{"compound": "tetragonal BeAu₂", "space_group": "I4/mmm, No. 139", "method": "PET-OMAD-S (machine-learned potential)", "cell volume per atom [Å³/atom]": 14.0}
{"compound": "cubic perovskite KMnF3", "space_group": "Pm-3m", "method": "PBEsol", "remark": "not the ground state", "cell volume per atom [Å³/atom]": 14.8, "experimental value": "volume = 14.65 Å³/atom (293 K, diffraction)"}
{"compound": "monoclinic Sn₆C₅", "space_group": "C2/m, No. 12", "method": "PET-OMat-S (machine-learned potential)", "cell volume per atom [Å³/atom]": 15.5}
{"compound": "orthorhombic HfZr₂GeO₈", "space_group": "Amm2, No. 38", "method": "PBE", "cell volume per atom [Å³/atom]": 11.3}
{"compound": "orthorhombic CuGa₂", "space_group": "Amm2, No. 38", "system": "under 1.5 GPa pressure", "method": "PBEsol", "cell volume per atom [Å³/atom]": 16.0, "experimental value": "CuGa2 (P4/mmm) at ambient pressure: volume = 15.59 Å³/atom (diffraction)"}
{"compound": "tetragonal MgZrO₃", "space_group": "P4mm, No. 99", "method": "MACE-MPA-0 (machine-learned potential)", "cell volume per atom [Å³/atom]": 14.9}
{"compound": "hexagonal WTi₂ReS₈", "space_group": "P-6m2, No. 187", "method": "vdW-DF-C09", "cell volume per atom [Å³/atom]": 17.8}
{"compound": "trigonal ordered MoS₁.₅Se₀.₅", "space_group": "P3m1, No. 156", "system": "(0001) biaxial strain, ε = -3%", "method": "PET-OMAD-S+D3(BJ) (machine-learned potential)", "cell volume per atom [Å³/atom]": 16.1}
{"compound": "orthorhombic IrMoO₅", "space_group": "Amm2, No. 38", "method": "PBEsol", "cell volume per atom [Å³/atom]": 12.9}
{"compound": "trigonal PbMgSe₂", "space_group": "P3m1, No. 156", "system": "under 2 GPa pressure", "method": "CHGNet 0.3.0 (machine-learned potential)", "cell volume per atom [Å³/atom]": 30.0}
{"compound": "double perovskite Cs2NaScCl6", "space_group": "Fm-3m", "method": "PBEsol", "cell volume per atom [Å³/atom]": 28.2}
{"compound": "cubic PbZrO3", "space_group": "Pm-3m", "method": "PBE", "cell volume per atom [Å³/atom]": 14.7, "experimental value": "PbZrO3 (Pbam): volume = 14.27 Å³/atom (100 K, diffraction)"}